formula  symmetry  case  method  remark  result  lab value
Sr2B5O9(OH)·H2O  P1, no. 1  -  an optimally tuned hybrid with spin-orbit coupling  -  theoretical band gap E_g 9.1 eV  -
Ti3TaAl8  Imm2  -  DFT-r2SCAN  -  ΔH_f -0.4 eV per atom  -
Cu2O (dicopper oxide)  P2_1/m, no. 11  -  r²SCAN+U+rVV10  -  shear modulus 7 GPa; tensile modulus 21 GPa  Cu2O (Cu2O type, Pn-3m): shear modulus = 10.35 GPa (Hill average from single-crystal elastic constants, ultrasonic pulse); Cu2O (Pn-3m): Young's modulus = 30.12 GPa
C6 Cr2 Fe1 Sb2 Te2  P-3m1, no. 164  -  DFT-r2SCAN  -  D_calc 5.02 g cm⁻³; cohesive energy per atom 5.22 eV per atom; total density of states (TDOS) at E_F 0.213 per eV per atom  -
Bi1 Li1 O16 Sn3 Zn7  P2, no. 3  -  DFT-HSE06  -  theoretical band gap E_g 2.5 eV  -
La10 Na1 Rh6 Ru4 Si9  I4mm, no. 107  -  DFT-r2SCAN  -  atomic volume 23 Å3/atom  -
La1 Li2 Pt3  P6/mmm, no. 191  -  DFT-r2SCAN  -  ΔH_f -0.9 eV per atom  -
C8 Hf4 Mg1 Nb6 Sn4(0001) surface  R-3m, no. 166  -  DFT-r2SCAN  -  workfunction 5.1 eV  -
Ta2WC3  P-6m2  (20-21) surface  DFT-r2SCAN  -  γ_surf 2.9 J/m2  -
Ge1 Ni8 Si12 Zn3  F-43m, no. 216  -  DFT-r2SCAN  -  shear modulus 63 GPa; tensile modulus 168 GPa  -
I1 Na2 O6 Sc1  R-3, no. 148  -  DFT-r2SCAN  -  net magnetization 0.0 μ_B/atom  -
Na1 Pd6 Si1 Sr1(111) surface  F-43m, no. 216  -  DFT-r2SCAN  -  γ_surf 1.1 J/m2  -
Ce7 In3 O2  I4/mmm, no. 139  -  DFT-r2SCAN  the magnetic order is undecided  largest atomic magnetic moment 1.06 Bohr magnetons; saturation magnetization 0.00 T; Fermi-level spin polarization magnitude 0.00 %; energy of the lowest non-ferromagnetic order relative to the ferromagnetic state -9 meV per magnetic atom  -
Al7 K1 Mg1 Nb8 O48 Sr15  Cm, no. 8  -  DFT-r2SCAN  -  ΔH_f -3.2 eV per atom  -
H3 O9 P7  P1, no. 1  -  r²SCAN+rVV10  -  ε_STH − ε_VBM 1.48 eV; STH binding energy 0.59 eV  -
Cs2SnO3  Cmcm  -  DFT-HSE06  -  theoretical direct band gap 4.22 eV; D_calc 5.57 g cm⁻³; decomposition energy ΔE_d (compound minus competing phases) -36 meV atom⁻¹  -
GaNbO4 (gallium orthoniobate)  C2/m, no. 12  -  DFT-HSE06  -  ΔH_f -2.4 eV per atom  -
Rh1 S6 Sc3  C2/c, no. 15  -  r²SCAN+rVV10  -  net magnetization 0.0 μ_B/atom  -
C1 Ge1 Th2(10-14) surface  R-3m, no. 166  -  r²SCAN+rVV10  -  γ_surf 1.1 J/m2  -
LaYRu4Si4  Cmmm  -  DFT-r2SCAN  -  shear modulus 84 GPa; tensile modulus 212 GPa  -
Cu4WO5  P4/nmm  -  r²SCAN+U+rVV10  -  net magnetization 0.0 μ_B/atom  -
WMoC  P21/c  -  DFT-r2SCAN  -  net magnetization 0.0 μ_B/atom  -
Pt3Ag2Au4  Cm  -  r²SCAN+rVV10  -  shear modulus 42 GPa; tensile modulus 117 GPa  -
Al3SbTe3  C2221  carriers: holes  HSE06 with spin-orbit coupling where it matters, averaged at 300 K, over all directions  -  average effective mass of holes with the HSE06 hybrid functional 0.53 mₑ  -
C5 Mg2 O4 Si5  P3m1, no. 156  -  DFT-HSE06  -  theoretical direct band gap 3.43 eV  -
Ag1 Al5 Te8  P-42m, no. 111  -  r²SCAN+rVV10  -  ΔH_f -0.5 eV per atom  -
MgHgO2  R-3m  -  HSEsol  -  theoretical direct band gap 3.64 eV; theoretical band gap including spin-orbit coupling 3.02 eV; D_calc 8.20 g cm⁻³; decomposition energy ΔE_d (compound minus competing phases) 10 meV atom⁻¹  -
O12 Ti5 Zr1(110) surface  Cm, no. 8  on: cation  DFT-r2SCAN  -  E_ad of H2O on a metal(loid) cation -1.32 eV; E_ad of NH3 on a metal(loid) cation -1.44 eV; relative energy of adsorption ΔE_ad(H2O) − ΔE_ad(NH3) at a surface metal or metalloid ion 0.12 eV  -
Ge5 P6 Sn2 Zn3  I-43m, no. 217  -  r²SCAN+rVV10  -  donor level depth E_C − E_D (hydrogenic model) 13.9 meV; effective donor Bohr radius a_D 38.8 Å; ε_static (point-charge screening) 13.3  -
Si1 Te3 Y1  R-3, no. 148  -  r²SCAN+rVV10  -  bulk elastic modulus 23 GPa  -
B2 Hf1 Ni1 O6  R-3, no. 148  neutral O vacancy, O-rich  r²SCAN+U  -  ΔE_f 6.9 eV  -
HfSiO4 (hafnium(IV) silicate)  I4_1/amd, no. 141  -  DFT-PBEsol  -  theoretical band gap E_g 5.4 eV  HfSiO4 (amorphous): band gap = 6.0 eV